| Compound | Symmetry | System | Theory | Remark | Result | experiment |
|---|---|---|---|---|---|---|
| stishovite (SiO2) | P42/mnm | F substituting for O, 1 in 16 | DFT (PBE) | - | calculated largest energy gap near the Fermi level 4.143 eV; calculated HOMO-LUMO energy gap ΔE_HL 0.000 eV | undoped SiO2 (P42/mnm): optical gap = 8.75 eV (single crystal, 290 K, optical absorption threshold) |
| rhombohedral InCu₃O₂ | R3̄m | - | DFT (PBE) | - | unit-cell parameter a 5.937 angstrom; lattice parameter c 9.816 angstrom | - |
| orthorhombic Pb₅S₄Se | Immm | - | PET-OMAD-S (machine-learned potential) | - | incompressibility 52 GPa | - |
| spinel trigermanium tetranitride | - | Sc substitutional on Ge (Sc_{Ge}) (6-fold site), 1/12 substitution | PET-OMat-S (machine-learned potential) | - | energy of substitution -1.6 eV | - |
| rhombohedral CeZrO₂S₂ | R3m | isolated sheet, 1-layer slab | DFT-LDA | doubtful | CBM depth below vacuum 6.0 eV | - |
| tetragonal yttrium nickel borocarbide (YNi₂B₂C) | I4/mmm | - | DFT (PBEsol) | - | density of states within about 0.4 eV of the Fermi energy 0.389 states/eV per atom | - |
| hexagonal Sr₂Sc₂CAs₂ | P6̄m2 | neutral Sc monovacancy (V_{Sc}) (6-fold site), simulation box of 28 atoms | DFT (PBEsol) | - | density of states within about 0.4 eV of the Fermi energy 0.551 states/eV per atom | - |
| wurtzite aluminium nitride | P6₃mc | C substitutional on N (C_{N}), 25% C doping, -0.5% biaxial strain in the (0001) plane | DFT (PBE) | doubtful | M_tot per cell 0.211 Bohr magnetons; largest atomic spin magnetic moment 0.122 Bohr magnetons | - |
| monoclinic SnGe₇Si₂ | Cm | neutral Ge antisite on the Si site (Ge_{Si}) (next to 3 Ge and 1 Sn), 40-atom supercell, referenced to the pure elements | SCAN | doubtful: it includes the strain energy of another functional's geometry | formation enthalpy -0.2 eV | - |
| rhombohedral Co₆Cu(112̄0) slab | R3̄m | 3.7 Å thick layer | DFT (PBEsol) | - | mean nearest-neighbour distance 2.301 angstrom; slab thickness between the outermost nuclei 2.429 angstrom; shortest interatomic distance 2.211 angstrom | - |
| hexagonal TaPbS₂ | P6₃/mmc | - | DFT (r2SCAN) | doubtful | density of states within about 0.4 eV of the Fermi energy 0.336 states/eV per atom | - |
| 2H-WSSe | - | isolated sheet, 3-layer | PBE+D3(BJ) | - | cleavage energy E_cl 0.7 J m⁻² | - |
| hexagonal InGaSSe | P6₃mc | isolated sheet, 4-layer | r2SCAN+D3(BJ) | doubtful | CBM depth below vacuum 4.5 eV | - |
| triclinic Al₃In₂GaN₆ | P1 | - | PW91 | doubtful: it includes the strain energy of another functional's geometry | ΔE_f -0.7 eV/atom | - |
| BN | F-43m | (110) surface, 6.4 Å film | DFT (PBE) | - | CBM depth below vacuum 4.3 eV | BN (cubic, F-43m): electron affinity = -0.3 eV |
| tetragonal BaFe₂PAs(100) slab | I4mm | 3.9 Å thick layer | DFT (PBE) | doubtful | E_surf 1.3 J m⁻² | - |
| NiBr2 | R-3m | - | DFT-LDA | - | ΔE_f -0.7 eV/atom | formation enthalpy = -212 kJ/mol (298 K) |
| ScInN2 | R-3m | (11-20) surface, 8.2 Å film | DFT (PBE) | - | E_vac − E_F 4.1 eV | - |
| tetragonal tungsten silicide | I4/mmm | neutral W monovacancy (V_{W}), 27-site supercell, μ_W at the W-rich limit | DFT (PBE) | doubtful: it includes the strain energy of another functional's geometry | formation enthalpy 3.2 eV | - |
| trigonal Al₂AsSb(112̄0) slab | P3m1 | 8.4 Å thick layer | DFT (PBEsol) | - | mean nearest-neighbour distance 2.491 angstrom; slab thickness between the outermost nuclei 7.225 angstrom; shortest interatomic distance 2.419 angstrom | - |
| L12 AlCu₃(111) slab | Pm3̄m | 6.4 Å thick layer | DFT (PBEsol) | - | E_vac − E_F 4.8 eV | - |
| monoclinic AgAsO₂(001) slab | C2 | 18.9 Å thick layer | AM05 | - | CBM depth below vacuum 2.7 eV | - |
| orthorhombic bismuth selenide chloride (BiSeCl) | Pnma | (001) facet, 15.0 Å thick layer | HSE06@PBE | - | calculated electronic band gap 2.4 eV | - |
| zincblende zinc telluride | - | - | B3LYP | - | calculated electronic band gap 2.3 eV | band gap = 2.26 eV (cubic, 300 K) |